First-principles data

Crystal, Space group, Case, Method, Result, lab value
La6HfNbBi10, P-31m, -, PET-OMAD-S (machine-learned potential), bulk modulus 53 GPa, -
cubic gold, Fm-3m, -, r2SCAN+D3(BJ), volume 17.2 Å³/atom, volume 16.96 Å³/atom (diffraction)
monoclinic Mg2Hg2S3Se, C2/m, -, r2SCAN, density of states within about 0.4 eV of the Fermi level 0.153 states/eV per atom, -
cubic FeIr2Ge, Fm-3m, -, vdW-DF2, density of states within about 0.2 eV of the Fermi level 1.411 states/eV per atom; mean Fermi velocity 2.087 10⁵ m/s; spin polarisation near the Fermi level -60.19 %; largest spin moment on one atom 2.949 μB, -
skippenite (Bi2Se2Te), -, (11-20) plane strained biaxially by +3%, vdW-DF-cx, hole mass (harmonic mean over directions) 0.453 m_e, -
hexagonal NbWIr6, P-6m2, -, r2SCAN, lattice constant a 5.537 Å; lattice constant c 4.427 Å; density 20.21 g/cm³; mean distance to the nearest neighbour 2.725 Å, -
tetragonal Mn8Sn, I4/mmm, "uniaxial [001] strain of +2%, laterally clamped", r2SCAN, "density of states within about 0.2 eV of the Fermi level 1.045 states/eV per atom; energy relative to the unstrained cell 5.008 meV/atom; uniaxial stress, positive in tension 6.627 GPa", -
C2H7N3O2, P-1, at 1 GPa, LDA, mean electron mass 2.87 m_e, -